{"compound": "EuLa₄Zn₂Bi intermetallic", "space_group": "#140", "method": "PBE+U", "atomic volume [Å³/atom]": 32}
{"compound": "indium aluminum nitride In₂AlN₃", "space_group": "#36", "system": "-2.4% equibiaxial strain in (100), other strain components zero", "method": "PW91", "directionally averaged hole effective mass (harmonic mean) [mₑ]": 0.399, "strain-induced change in total energy [meV/atom]": 18.57, "average in-plane stress (σ_xx + σ_yy)/2 (tensile > 0) [GPa]": -8.890}
{"compound": "zirconium nitride bromide (ZrNBr)", "system": "two-dimensional crystal, in-plane strain: +1%, biaxial", "method": "LDA", "theoretical E_g [eV]": 1.6}
{"compound": "ordered Ga₀.₅Al₀.₅BN₂", "space_group": "#156", "system": "P = 2 GPa", "method": "rev-vdW-DF2", "atomic volume [Å³/atom]": 10}
{"compound": "ordered PtS₀.₅Se₁.₅", "space_group": "#12", "method": "GFN1-xTB (tight binding)", "density of states N(E) averaged over approximately E_F ± 0.4 eV [states/eV per atom]": 0.241, "ΔE vs. Pm order [meV/atom]": 49.26}
{"compound": "copper gallium sulfide (CuGaS₂)", "space_group": "#160", "method": "PBE", "atomic volume [Å³/atom]": 18, "observed": "CuGaS2 (I-42d): volume 18.75 Å³/atom (diffraction)"}
{"compound": "indium copper oxide InCu₃O₂", "space_group": "#51", "method": "PBE", "density of states N(E) averaged over approximately E_F ± 0.4 eV [states/eV per atom]": 0.156}
{"compound": "Ag3Zn3CdSn", "space_group": "Pmm2", "system": "-1.6% biaxial strain in the (100) plane", "method": "PBEsol", "remark": "doubtful", "strain-induced change in total energy [meV/atom]": 2.771}